SevenNet-0 (machine-learned potential) predicts that Nb1 Se6 Sr2 Ti1 (space group P4/mmm) has a formation energy of -1.2 eV per atom. SevenNet-0 (machine-learned potential) gives Ge2 P1 S5 V1 (space group P3m1) (remark: doubtful: it includes the strain energy of another functional's geometry) a formation energy of -0.2 eV per atom. MACE-MPA-0 (machine-learned potential) predicts that GaN (space group P-6m2) has a formation energy of 0.3 eV per atom. Experiment gives GaN (P63mc) a formation enthalpy of -130 kJ/mol (a quantity whose measured values have been debated). DFT (LDA) predicts that Li1 Pd1 Sn2 (space group Fm-3m) has a formation energy of -0.4 eV per atom. DFT (PBEsol) gives Fe2 Mn1 Ni5 (space group C222) a formation energy of 0.0 eV per atom. DFT (PBE) predicts that Co1 Ni1 Pt2 (space group Pmmm) has a formation energy of -0.1 eV per atom. DFT (PBEsol) predicts that SbGaAs2 (space group Pm) has a formation energy of 0.0 eV per atom. rSCAN predicts that Hf1 Se8 Ti1 Zr2 (space group Pmm2) (remark: doubtful: it includes the strain energy of another functional's geometry) has a formation energy of -1.1 eV per atom. rSCAN predicts that O3 Sn2 Zn1 (space group Cmm2) (remark: doubtful: it includes the strain energy of another functional's geometry) has a formation energy of -1.4 eV per atom. DFT (PBEsol) gives Zn3TeO6 (zinc orthotellurate) (space group R3) a formation energy of -1.3 eV per atom. rSCAN predicts that Cl3 Na1 Tl1 (space group Fm-3m) has a formation energy of -1.2 eV per atom. PBE+U gives O15 Sr6 V5 (space group P1) a formation energy of -2.9 eV per atom. DFT (PBE) predicts that Co4 In5 La11 Tl4 (space group Cmmm) has a formation energy of -0.4 eV per atom. DFT (LDA) gives CdSnTe2 (space group P4mm) (remark: doubtful: it includes the strain energy of another functional's geometry) a formation energy of 0.0 eV per atom. DFT (PBE) predicts that C1 Hf1 Si1 Ta1 (space group P4/mmm) has a formation energy of -0.2 eV per atom. PET-OMat-S+D3(BJ) (machine-learned potential) gives Mo3 S8 W1 (space group Imm2) a formation energy of -1.0 eV per atom.